Calculated properties

1. monoclinic SiSTe [P2_1/c, No. 14]: PET-OMat-S+D3(BJ) (machine-learned potential) isotropic shear modulus μ (Hill approximation) 13.81 GPa, VRH-averaged elastic modulus E 31.81 GPa, isotropic Poisson ratio (VRH) 0.151
2. orthorhombic In2GaBP4 [Pmm2, No. 25]: PBEsol isotropic shear modulus μ (Hill approximation) 45.94 GPa, VRH-averaged elastic modulus E 116.5 GPa, ΔH_mix relative to Ga3BP4 (Pmm2) and In3BP4 (Pmm2) 33.29 meV/atom, isotropic Poisson ratio (VRH) 0.268, Vickers hardness (empirical model) 6.937 GPa, longitudinal wave speed cL in a polycrystal 5.678 km s⁻¹
3. orthorhombic TaW3Mo4 [Immm, No. 71]: PET-MAD-S 1.6 (machine-learned potential) isotropic shear modulus μ (Hill approximation) 100.1 GPa, VRH-averaged elastic modulus E 257.4 GPa, isotropic Poisson ratio (VRH) 0.286, longitudinal wave speed cL in a polycrystal 4.811 km s⁻¹, transverse elastic wave velocity in the polycrystal 2.634 km s⁻¹, ΘD (elastic) 346.6 K
4. tetragonal BeZnSi2As4 [I-4, No. 82]: PET-MAD-S 1.6 (machine-learned potential) isotropic shear modulus μ (Hill approximation) 51.55 GPa, VRH-averaged elastic modulus E 125.4 GPa, elastic stiffness coefficient c11 120.3 GPa, elastic stiffness coefficient c12 49.72 GPa, elastic stiffness coefficient c13 50.10 GPa, elastic stiffness coefficient c33 121.8 GPa
5. Sc2Zr2Fe2Si3Ge [Cm]: MACE-MPA-0 (machine-learned potential) isotropic shear modulus μ (Hill approximation) 73.40 GPa, VRH-averaged elastic modulus E 185.1 GPa, largest normal-mode wavenumber at the simulation cell's Brillouin-zone center 403.6 cm^-1, ΔH_mix relative to ScZrFeGe2 (C2/m) and ScZrFeSi2 (C2/m) 17.22 meV/atom, isotropic Poisson ratio (VRH) 0.261, longitudinal wave speed cL in a polycrystal 6.416 km s⁻¹
6. Y2Si2O7 [P43212]: SevenNet-0+D3(BJ) (machine-learned potential) isotropic shear modulus μ (Hill approximation) 63.69 GPa, VRH-averaged elastic modulus E 167.2 GPa, elastic stiffness coefficient c11 272.1 GPa, elastic stiffness coefficient c12 100.2 GPa, elastic stiffness coefficient c13 75.98 GPa, elastic stiffness coefficient c33 288.3 GPa [lab value: Y2Si2O7 (C2/m): shear modulus 65 GPa; Y2Si2O7 (beta (type C), C2/m): Young's modulus 188 GPa (ceramic, 300 K, nanoindentation)]
7. tetragonal Ca4GaP [P4/mmm, No. 123]: PET-OMat-S (machine-learned potential) isotropic shear modulus μ (Hill approximation) 18.11 GPa, VRH-averaged elastic modulus E 45.99 GPa, elastic stiffness coefficient c11 52.42 GPa, elastic stiffness coefficient c12 34.11 GPa, elastic stiffness coefficient c13 13.62 GPa, elastic stiffness coefficient c33 72.24 GPa
8. monoclinic Fe2Pt2PdNi2 [C2/m, No. 12]: MACE-MPA-0 (machine-learned potential) isotropic shear modulus μ (Hill approximation) 75.76 GPa, VRH-averaged elastic modulus E 201.1 GPa, isotropic Poisson ratio (VRH) 0.327, longitudinal wave speed cL in a polycrystal 4.798 km s⁻¹, transverse elastic wave velocity in the polycrystal 2.432 km s⁻¹, ΘD (elastic) 341.3 K
9. orthorhombic CsCuS [Cmcm, No. 63]: PET-OMat-S (machine-learned potential) isotropic shear modulus μ (Hill approximation) 7.11 GPa, VRH-averaged elastic modulus E 18.49 GPa, isotropic Poisson ratio (VRH) 0.301, longitudinal wave speed cL in a polycrystal 2.607 km s⁻¹, transverse elastic wave velocity in the polycrystal 1.392 km s⁻¹, ΘD (elastic) 142.2 K
10. hexagonal Mg3Ru2PtSn3 [P-62m, No. 189]: PBEsol isotropic shear modulus μ (Hill approximation) 52.12 GPa, VRH-averaged elastic modulus E 136.3 GPa, elastic stiffness coefficient c11 212.0 GPa, elastic stiffness coefficient c12 85.88 GPa, elastic stiffness coefficient c13 81.81 GPa, elastic stiffness coefficient c33 153.9 GPa
11. Zr5Ru4Ni [P4/mmm]: MACE-MPA-0 (machine-learned potential) isotropic shear modulus μ (Hill approximation) 56.17 GPa, VRH-averaged elastic modulus E 151.7 GPa, elastic stiffness coefficient c11 289.4 GPa, elastic stiffness coefficient c12 112.8 GPa, elastic stiffness coefficient c13 118.7 GPa, elastic stiffness coefficient c33 245.7 GPa
12. monoclinic Cu2NiPd4 [C2/m, No. 12]: MACE-MPA-0 (machine-learned potential) isotropic shear modulus μ (Hill approximation) 51.20 GPa, VRH-averaged elastic modulus E 138.1 GPa, largest normal-mode wavenumber at the simulation cell's Brillouin-zone center 204.1 cm^-1, ΔH_mix relative to Cu2Pd5 (C2/m) and Cu2Ni5 (C2/m) 4.944 meV/atom, isotropic Poisson ratio (VRH) 0.349, longitudinal wave speed cL in a polycrystal 4.603 km s⁻¹